LaCd2Ge2 [P-3m1]; LAK (remark: doubtful: it includes the strain energy of another functional's geometry); formation energy: -0.33 eV per atom
Ba3Ta2VO9 [P-3m1]; DFT (r2SCAN); magnetic moment per atom: 0.20 Bohr magnetons per atom
2H-copper scandium oxide [P63/mmc]; DFT (LDA); theoretical lowest direct bandgap: 2.427 eV [measured: CuScO2 (3-layer polytype, R-3m): optical gap 3.88 eV (powder, UV-vis absorption spectra)]
SiSn [R-3m]; optB88-vdW; formation energy: 0.26 eV per atom
WPt [Pmma]; DFT-PBE; formation energy: -0.24 eV per atom
2H-carborundum, wurtzite-type initial configuration; PBE+D3(BJ); average volume per atom: 10.3 Å³/atom [measured: volume 10.34 Å³/atom (diffraction)]
NbSn2S6 [P-3m1], pressure: 2 GPa; rVV10; theoretical electronic band gap: 0.00 eV
TiCrCN [P4/mmm]; MACE-MPA-0 (machine-learned potential) (remark: not the ground state); compression modulus: 204 GPa